Experimentally, NiCl2 (R-3m) has a volume of 20.31 Å³/atom (diffraction). CdCl2-type NiCl2 (R-3m) was studied in r2SCAN+rVV10, where its V/N equals 19.6 Å³/atom.

Ag2PrZn3 (P6/mmm) was studied in r²SCAN, where its V/N equals 18.8 Å³/atom.

Within r2SCAN+U+rVV10, CrGeSbO6 (P42nm) is found to have a V/N of 10.2 Å³/atom.

Zn3Al2Te6 (R3) was studied in r2SCAN+rVV10, where its V/N equals 29.9 Å³/atom.

When Pd(IO3)2 (Pbca) is measured, the volume is 14.76 Å³/atom (293 K, diffraction). Pd(IO3)2 (Pbca) was studied in r2SCAN+rVV10, where its V/N equals 14.4 Å³/atom.

MnO6Ti2Zn (R3) was studied in r2SCAN+U, where its V/N equals 10.5 Å³/atom.

Within r²SCAN, Al5MoRu6 (Cmmm) is found to have a V/N of 13.5 Å³/atom.

O6Pd3PtRb2 (R-3m) was studied in r²SCAN, where its V/N equals 17.8 Å³/atom.

Experimentally, FeVO4 (Cmcm) has a volume of 11.86 Å³/atom (diffraction). wolframite-type iron(III) vanadate (P2/c) was studied in HSE, where its V/N equals 9.8 Å³/atom.

Measurements on HO7P2Tl (P21/c) find a volume of 12.65 Å³/atom (295 K, diffraction). HO7P2Tl (P2_1/c) was studied in r2SCAN+rVV10, where its V/N equals 12.7 Å³/atom.

Ru4Si3V (P4/mmm) was studied in r²SCAN, where its V/N equals 12.6 Å³/atom.

In experiments on Ir2Nd (Fd-3m), the volume is 18.33 Å³/atom (diffraction). Within GGA-PBEsol, C15 Ir2Nd is found to have a V/N of 18.3 Å³/atom.